Simulation summary

According to MS2, alpha-VIr has a lattice constant a of 5.731 Å, a lattice constant b of 6.717 Å and a lattice constant c of 2.797 Å. Experiment gives it a = 5.791, b = 6.756, c = 2.796 Å (diffraction, on the paper's own axes).
At the r²SCAN+rVV10, corrected for spin-orbit coupling level, cubic Al1 Ni2 Ta1 (Fm-3m) shows a formation energy of -0.47 eV per atom.
At the optB86b-vdW level, B2 CsI shows a lattice constant a of 4.527 Å. When it is measured, a = 4.56 Å (CsCl type (B2), 298 K).
According to DFT-PBEsol, tetragonal Al1 Ge1 Nd1 (I4_1md) has a lattice constant a of 4.211 Å and a lattice constant c of 14.654 Å. In the lab, it shows a = 4.224, c = 14.624 Å (tetragonal LaPtSi type, 4.8 K, single crystal neutron diffraction).
According to vdW-DF3-opt2, monoclinic Cu1 Mn1 O2 (C2/m) has a lattice constant a of 5.554 Å, a lattice constant b of 2.863 Å, a lattice constant c of 5.909 Å and a cell angle β of 103.96 degrees. In experiments on it, a = 5.592, b = 2.883, c = 5.892 Å (on the paper's own axes).
At the HSE06+D3 level, trigonal Cs2 F6 Hf1 (P-3m1) (remark: the highest of several in any direction) shows a LO phonon at Γ of 536 cm⁻¹.
According to BLYP, cubic perovskite KZnF3 has an electronic permittivity of 2.35. Experimentally, KZnF3 (Pm-3m) has an electronic permittivity of 2.17 (single crystal, infrared reflectivity at room temperature).
According to vdW-DF2, hexagonal Lu (P6_3/mmc) has an elastic constant C33 of 91.4 GPa, an elastic constant C44 of 28.5 GPa and an elastic constant C66 of 29.1 GPa. Measurements on Lu (P63/mmc) find a C33 of 82.47 GPa (hcp, single crystal, 147.4 K), a C44 of 26.8 GPa (295 K, measured values compiled by Hearmon) and a C66 of 29.12 GPa (hcp, single crystal, 77.2 K).
According to B3LYP, orthorhombic Cs1 Ho1 Te3 Zn1 (Cmcm) has a volume of 39.4 Å³ per atom. Experiment gives it a volume of 35.31 Å³/atom (153 K, diffraction).
At the DFT-PBEsol level, half-Heusler TiCoSn shows a magnetic moment of 0.22 μB per atom. As measured, it has a saturation moment per atom of 0.119 μB (C1_b half-Heusler).
At the DFT-r2SCAN level, rocksalt RbH shows a lattice constant a of 6.005 Å. Measurements on it find a = 6.04 Å (NaCl type (B1)).
According to optB86b-vdW, rocksalt SrSe (Fm-3m) has a lattice constant a of 6.239 Å. Experiment gives it a = 6.24 Å (NaCl type).